{"formula": "Co1 Mn1 Ti2", "sg": "Fm-3m, no. 225", "xc": "r2SCAN", "volume [Å³/atom]": 13}
{"formula": "B4 Ga3 O12 Tl1", "sg": "P21/c, no. 14", "xc": "r2SCAN+rVV10", "volume [Å³/atom]": 9}
{"formula": "Ge1 Hf2 Te2", "sg": "P-3c1, no. 165", "xc": "r2SCAN+rVV10", "volume [Å³/atom]": 27}
{"formula": "Na1 P1 Sr1", "sg": "P-62m, no. 189", "xc": "r2SCAN", "volume [Å³/atom]": 25}
{"formula": "K1 Nb1 O6 Te1", "sg": "Ima2, no. 46", "xc": "HSE06", "volume [Å³/atom]": 15}
{"formula": "Mg24HgZn7O32", "sg": "P4/mmm", "xc": "r2SCAN", "volume [Å³/atom]": 10}
{"formula": "La1 Rh1", "sg": "P63/mmc, no. 194", "xc": "r2SCAN", "volume [Å³/atom]": 29}
{"formula": "Zr3TaPb2C3", "sg": "P3m1", "xc": "r2SCAN", "volume [Å³/atom]": 17}
{"formula": "Ag2HgSI2", "sg": "Cmc21", "xc": "r2SCAN+rVV10", "volume [Å³/atom]": 31, "measured": "volume = 30.60 Å³/atom (diffraction)"}
{"formula": "NiAs-type MgSe", "xc": "r2SCAN", "volume [Å³/atom]": 20}
{"formula": "La1 O7 Sr2 V2", "sg": "P4bm, no. 100", "xc": "r2SCAN", "volume [Å³/atom]": 13}
{"formula": "Ac1 Cu3", "sg": "R-3m, no. 166", "xc": "r2SCAN+rVV10", "volume [Å³/atom]": 20}
{"formula": "Ni1 Te2 Zr1", "sg": "P3m1, no. 156", "xc": "r2SCAN", "volume [Å³/atom]": 24}
{"formula": "Nb7 Pd1 S16", "sg": "Pmma, no. 51", "xc": "r2SCAN+rVV10", "volume [Å³/atom]": 19}
{"formula": "Ba3 Co1 O5", "sg": "I4/mcm, no. 140", "xc": "r2SCAN+U", "volume [Å³/atom]": 17}
{"formula": "CdAl2SnAs4", "sg": "I-42m", "xc": "r2SCAN+rVV10", "volume [Å³/atom]": 25}